Calculated properties

the indium aluminum phosphide InAl3P4 [P-4m2, No. 115] was studied in GFN1-xTB (tight binding), where its cell volume per atom equals 22.7 Å³ per atom.

BeP [C2/m] was studied in DFT-r2SCAN, where its cell volume per atom equals 12.3 Å³ per atom.

Within DFT-r2SCAN, TaNO [I41md] (-3% biaxial strain in the (001) plane) is found to have a calculated min. direct gap of 2.530 eV. In the lab, unstrained TaNO (C2/m) shows a smallest direct gap of 2.59 eV (powder, optical).

Within PBEsol+DMFT, MnAgCuSiTe4 [I-4, No. 82] (in the CuAgHgSiTe4 lattice) is found to have a largest long-lived d-shell local moment in the paramagnetic state of 4.842 Bohr magnetons and a largest equal-time local magnetic moment of any d shell of 4.859 Bohr magnetons.

the Ba-Mg-Ag-In compound BaMgAg2In2 [P-3m1, No. 164] was studied in DFT-PBEsol, where its cell volume per atom equals 25.7 Å³ per atom.

Within r2SCANh, SnCdAg2STe3 [Cm, No. 8] (-3% [010] uniaxial strain, lateral dimensions fixed) is found to have a calculated min. direct gap of 0.767 eV.

WC-type NbN ([11-20]–[0001] shear strain: +3.6%) was studied in optB88-vdW, where its electronic density of states near the Fermi level (within about 0.2 eV) equals 0.133 states/eV per atom, its strain energy equals 9.323 meV/atom and its shear stress τ equals 7.438 GPa.

Within DFT-PBEsol, the Cu-Al compound CuAl7 [Fm-3m, No. 225] is found to have an electron-phonon resistivity at 300 K of 6.6 μΩ-cm.